Simulation summary

compound  space group  system  theory  result
Gd2Pt11  P6/mmm  -  GGA-PBE  shear modulus of elasticity 69 GPa; tensile modulus 185 GPa
Hf2GeH4  I4/mcm  -  GGA-PBE  heat of formation -0.3 eV atom⁻¹
RbAuBr3  C2/m  pH: 7  a Pourbaix diagram (r2SCAN+rVV10, with tabulated energies of ions and oxides)  aqueous decomposition free energy ΔG_pbx at 1.23 V and pH 7 0.33 eV atom⁻¹; proportion of atoms other than O and H forming aqueous or gaseous species at 1.23 V and pH 7 80 %; V(O-containing solid products)/V(parent) at pH 7, E = 1.23 V 0.0
Na2VTeO6  Ima2  -  r²SCAN  mass per unit volume 4.16 g/cc; energy relative to competing phases 102 meV/atom; cohesive energy (E_coh) 4.47 eV atom⁻¹
V2O3(OH)  Pm  -  r2SCAN+U  net magnetization 0.4 μB per atom
TlMnF4  C2/c  -  r2SCAN+U  heat of formation -2.6 eV atom⁻¹
GaRhI6  F222  -  r2SCAN+D4  heat of formation -0.4 eV atom⁻¹
NbSeS  R3m  -  optB86b-vdW  volume per atom 21 Å³ per atom